Simulation summary

Ru2GeSi in P21, No. 4, -0.8% uniaxial strain along [001] by GGA-PBEsol → energy relative to the unstrained structure 0.492 meV/atom, uniaxial stress σ (positive in tension) -1.432 GPa
AgMg in Pm-3m, No. 221, on the lattice of YAg by PET-OMat-S (machine-learned potential) → Voigt–Reuss–Hill shear modulus 7.86 GPa, Hill-averaged Young's modulus 19.09 GPa, elastic stiffness constant C11 14.99 GPa, elastic stiffness constant C12 9.22 GPa, elastic stiffness constant C44 14.96 GPa, Hill-averaged Poisson ratio 0.214
MoWSe4 in P-6m2, No. 187, -0.8% biaxial strain in the (0001) plane by DFT-LDA → average electron effective mass 0.44 mₑ
wurtzite AlP in P63mc, No. 186, +3% uniaxial strain along [11-20] by r2SCAN meta-GGA → relative permittivity ε_r (electronic contribution, averaged over directions) 7.405 [measured: unstrained AlP (zincblende, F-43m): electronic permittivity = 7.6 (300 K)]
Zr2N in P42/mnm, No. 136 by r2SCAN meta-GGA → length of lattice vector a 5.415 Å, unit-cell parameter c 3.305 Å, mass per unit volume 6.732 g/cm3, mean nearest-neighbor separation 2.271 Å, shortest bond length from N to its first coordination sphere 2.271 Å, distance from nitrogen to the furthest atom in its first coordination sphere 2.271 Å
TlAlP2 in R3m by PBE+D4 → mean atomic volume 23.6 Å³ per atom
Al2CuRh in P4mm, No. 99 by r2SCAN meta-GGA → ΔH_f -0.52 eV per atom
WSSe in P-3m1, -1% uniaxial strain along [11-20] by DFT-LDA → calculated E_gap 0.64 eV [measured: WSSe (P3m1): optical gap = 1.84 eV (film, 1 layer, photoluminescence band centre)]
cubic In2Ge2O7, at 1.5 GPa by PBE0@PBE → calculated direct gap E_g,dir 3.854 eV [measured: In2Ge2O7 (C2/m) at ambient pressure: band gap = 4.43 eV]
Ga2AlInO6 in Cm, No. 8 by SCAN → directionally averaged hole effective mass (harmonic mean) 1.507 mₑ
VGeSi in Fdd2 by MACE-MPA-0 (machine-learned potential) → lowest ω_opt(Γ) (< 0 if imaginary) 125.1 1/cm
Ti3HfO8 in Pm, No. 6 by LAK → calculated E_gap 3.55 eV